| compound | symmetry | case | measured | method | volume [Å³ per atom] |
|---|---|---|---|---|---|
| Al3GaN4 | Pm-3m | +2.25% biaxial strain in the (001) plane | - | DFT (PBE) | 9 |
| BiTaO₄ (bismuth tantalum oxide) | #15 | - | BiTaO4 (Pnna): volume = 13.72 Å³/atom (diffraction) | MACE-MPA-0 (machine-learned potential) | 13 |
| Ba4HfSnNb2O12 | P4/mmm | - | - | DFT (PBEsol) | 14 |
| InVCSn | #156 | at 1 GPa | - | DFT (PBEsol) | 19 |
| beta-tin Ge | - | - | Ge (Fd-3m): volume = 22.64 Å³/atom (298 K, diffraction) | PET-MAD-S 1.6 (machine-learned potential) | 19 |
| La3Pb | Pm-3m | - | - | DFT (PBE) | 33 |
| Pb₂ZrTiO₆ (lead zirconium titanium oxide) | #225 | - | - | DFT (PBEsol) | 13 |
| InGaN₂ (indium gallium nitride) | #156 | +1.5% biaxial strain in the (11-20) plane | - | DFT (PBEsol) | 14 |
| TiNiGe (titanium nickel germanide) | #62 | - | - | DFT (PBE) | 14 |
| Ta₂NbN₃ (tantalum niobium nitride) | #155 | - | - | DFT (PBEsol) | 11 |
| CuAlO₂ (copper aluminum oxide) | #160 | at 4.5 GPa | CuAlO2 (R-3m) at ambient pressure: volume = 10.04 Å³/atom (diffraction) | PBE+D3(BJ) | 9 |
| MgHgH3F | Amm2 | - | - | r2SCAN meta-GGA | 12 |
| wurtzite GaN | #186 | - | volume = 11.52 Å³/atom (diffraction) | vdW-DF2 | 13 |
| W-Cu compound WCu | #129 | - | - | DFT (PBE) | 14 |
| Pb₂Sn₄Se₃Te₃ | #10 | at 4 GPa | - | DFT-LDA | 27 |
| W-Mo compound W₆Mo | #148 | +4.5% biaxial strain in the (0001) plane | - | GFN1-xTB (tight binding) | 18 |
| Mg₂Zn₃O₅ (magnesium zinc oxide) | #160 | -2.25% biaxial strain in the (11-20) plane | - | rigid-ion Morse (force field) | 12 |
| 2H-SnS2 | P-3m1 | - | - | PBE+D3(BJ) | 22 |
| YLuV₂O₈ (yttrium lutetium vanadium oxide) | #119 | +3% biaxial strain in the (001) plane | - | DFT (PBE) | 14 |
| rock-salt AlAs | Fm-3m | - | AlAs (F-43m): volume = 22.67 Å³/atom (diffraction) | GFN1-xTB (tight binding) | 17 |
| Al₃GaP₄ (aluminum gallium phosphide) | #215 | - | - | DFT (PBE) | 21 |
| Sc₃AlN₄ (scandium aluminum nitride) | #12 | - | - | DFT (PBEsol) | 10 |
| Sc₄InAlN₆ (scandium indium aluminum nitride) | #12 | +2% uniaxial strain along [001] | - | DFT (PBE) | 11 |
| ZrTiO₄ (zirconium titanium oxide) | #115 | at 10 GPa | - | TPSS | 10 |
| GeSiO4 | P21 | - | - | SevenNet-0 (machine-learned potential) | 15 |
| cubic double perovskite MoNiSr₂O₆ | - | - | MoNiSr2O6 (I4/m): volume = 12.16 Å³/atom (diffraction) | DFT (PBEsol) | 12 |
| Li₂P₃ (lithium phosphide) | #12 | at 1.5 GPa | - | PET-OMat-S+D3(BJ) (machine-learned potential) | 17 |
| Ti₂NbN₃ (titanium niobium nitride) | #139 | +0.75% biaxial strain in the (001) plane | - | r2SCAN meta-GGA | 10 |
| HfY₂SiO₇ | #8 | -0.5% uniaxial strain along [001] | - | MACE-MPA-0 (machine-learned potential) | 15 |
| Li-Ag-Bi compound Li₂AgBi | #63 | - | Li2AgBi (F-43m): volume = 19.10 Å³/atom (diffraction) | PBEsol+D3 | 20 |
| hcp Cu | #194 | - | Cu (Fm-3m): volume = 11.83 Å³/atom (diffraction) | GFN1-xTB (tight binding) | 14 |
| HCoSe₂ | #63 | at 2.5 GPa | - | PET-OMat-S (machine-learned potential) | 16 |